First-principles data

Calculations on Ta_Zr in AlScZr (space group I4mm) (on 1 of 9 sublattice sites) with r2SCAN+SOC yield a substitution energy of 0.67 eV.
In experiments on Mg0.5Zn0.5O (alloy, P63mc), the band gap is 4.5 eV (film). With hybrid DFT (HSE06), we obtain for ordered Mg0.5Zn0.5O(100) surface (space group P-4m2) (14.6 Å slab) a theoretical smallest direct gap of 3.485 eV.